Experiment gives CrSe (P63/mmc) a volume of 17.69 Å³/atom (diffraction). When NiAs-type CrSe (space group P63/mmc) is calculated with GGA-PBE (remark: not the ground state), the atomic volume is 19 Å³/atom.
We ran GGA-PBE on ordered Mg0.4Zn0.6O (space group R-3m, #166) and found that its atomic volume is 10 Å³/atom.
When ordered In0.25Ga0.75Sb (space group Pm, #6) (-4.5% [001] uniaxial strain) is calculated with PET-MAD-S 1.6 (machine-learned potential), the atomic volume is 30 Å³/atom.
When LiMn2O4 (Fd-3m) is measured, the volume is 9.98 Å³/atom (diffraction). When LiMn2O4 (space group Imma) is calculated with PBE+U, the atomic volume is 11 Å³/atom.